DFT results

orthorhombic LaZnAl in Imm2
functional: PBEsol
remark: doubtful: the average over energy may be far from the value at the Fermi level itself, and can even change the other way
density of states within about 0.4 eV of the Fermi level: 0.610 states/eV per atom

hexagonal La$_3$IrSn$_3$Ge$_2$ in P-62m
functional: PET-OMat-S (machine-learned potential)
elastic constant C11: 68.85 GPa
elastic constant C12: 81.60 GPa
elastic constant C13: 45.20 GPa
elastic constant C33: 122.5 GPa
elastic constant C44: 31.05 GPa

orthorhombic Ca$_2$SnO$_4$ (calcium orthostannate) in Pbam, Zn on the Ca site, 1/8 substitution
functional: HSE06
calculated widest gap near the Fermi level: 4.201 eV
calculated gap between filled and empty levels: 4.201 eV
experiment: undoped Ca2SnO4 (Pbam): band gap 5.05 eV

monoclinic ordered Zr$_{0.25}$Ti$_{1.75}$C in Pm, neutral C vacancy (site 1 of 3), 36-atom simulation cell, with respect to the elemental phases
functional: r2SCAN
formation energy: 2.99 eV

triclinic CuAgCdGeSe$_2$Te$_2$ in P1
functional: r2SCAN
energy of mixing from Ag2CdGeSe2Te2 and Cu2CdGeSe2Te2 in the C2 structure: -0.035 meV/atom

B-vanadium pentoxide in C2/c, Hf on the vanadium site, x_Hf = 25%
functional: HSE06
remark: doubtful
calculated widest gap near the Fermi level: 1.900 eV
experiment: undoped V2O5 (Pmmn): optical gap 2.31 eV (powder, diffuse reflectance)

monoclinic ordered InGaS$_{1.5}$Se$_{1.5}$ in Cm, neutral Ga interstitial, 30-atom simulation cell
functional: mTASK
calculated widest gap near the Fermi level: 0.438 eV
calculated gap between filled and empty levels: 0.000 eV

Hf2VN3 in P-3m1
functional: LAK
remark: doubtful
density of states within about 0.4 eV of the Fermi level: 0.514 states/eV per atom